DFT results

Experimentally, unstrained TaTe4 (P4cc) has a volume of 28.89 Å³/atom (diffraction). HISS+SOC gives TaTe4 (P4/mcc) (+0.8% uniaxial strain along [001]) a mean atomic volume of 29.5 Å³ per atom.
r2SCAN-L predicts that TaPt3Zn2 (P4/mmm) has a formation energy per atom of -0.60 eV atom⁻¹.
PBEsol gives Ru2CuAl (Fm-3m) a density of states within about 0.2 eV of the Fermi energy of 1.192 states/eV per atom, an average Fermi velocity of 3.624 10⁵ m/s, a VRH shear modulus G of 101.3 GPa, a Young's modulus (Voigt–Reuss–Hill average) of 264.9 GPa, a Poisson's ratio from the Hill-averaged bulk and shear moduli of 0.308 and a polycrystalline longitudinal elastic wave velocity v_l of 6.211 km s⁻¹.
r²SCAN predicts that Na4AuIBrCl (P2/m) (-0.8% uniaxial strain along [001]) has a total (electronic + ionic) dielectric constant of 7.1.
In experiments on unstrained AgAlTe2 (chalcopyrite, I-42d), the band gap is 2.2 eV. LMBJ predicts that AgAlTe2 (I-42d) (-0.8% biaxial strain in the (110) plane) has a calculated band gap of 2.00 eV.
HSEsol predicts that Ti2CN (Pnnm) has a calculated band gap of 0.00 eV.
r2SCAN+rVV10 predicts that γ′-TiCo3 (-2.4% biaxial strain in the (111) plane) (remark: doubtful) has a density of states within about 0.2 eV of the Fermi energy of 0.818 states/eV per atom, an average Fermi velocity of 2.871 10⁵ m/s, a spin polarisation near the Fermi level of -91.34 % and a highest spin magnetic moment among all atomic sites of 1.231 Bohr magnetons.
In the lab, unstrained GaN (P63mc) shows an electron mobility of 1000 cm²/(V s) (bulk). In the lab, unstrained GaN (wurtzite, P63mc) shows a hole mobility of 30 cm²/(V s) (highest value). PBEsol on HSE06 bands + SOC gives GaN (-1.2% uniaxial strain along [1-100]) an isotropically averaged electron mobility μ_e at 300 K of 1765 cm² V⁻¹ s⁻¹, a μ_e along the stress axis at 300 K of 1766 cm² V⁻¹ s⁻¹, an average electron mobility perpendicular to the stress at 300 K of 1765 cm² V⁻¹ s⁻¹, a one-third of the trace of the hole mobility tensor at 300 K of 107.0 cm² V⁻¹ s⁻¹, a hole mobility along the stress direction at 300 K of 206.7 cm² V⁻¹ s⁻¹ and an average hole mobility perpendicular to the stress at 300 K of 57.05 cm² V⁻¹ s⁻¹.
PBEsol predicts that AgBSeS (Cc) has a bulk modulus K of 28 GPa.
rev-vdW-DF2 gives Ag3CuNi2Sn2 (Amm2) (remark: doubtful: it includes the strain energy of another functional's geometry) a formation energy per atom of 0.04 eV atom⁻¹.
rSCAN gives BaNbNO2 (P4mm) a formation energy per atom of -2.53 eV atom⁻¹.
PET-OMAD-S (machine-learned potential) gives KAlS2 (R-3m) (remark: without LO-TO splitting) a highest phonon wavenumber at q = 0 (without LO–TO splitting) of 422 cm-1.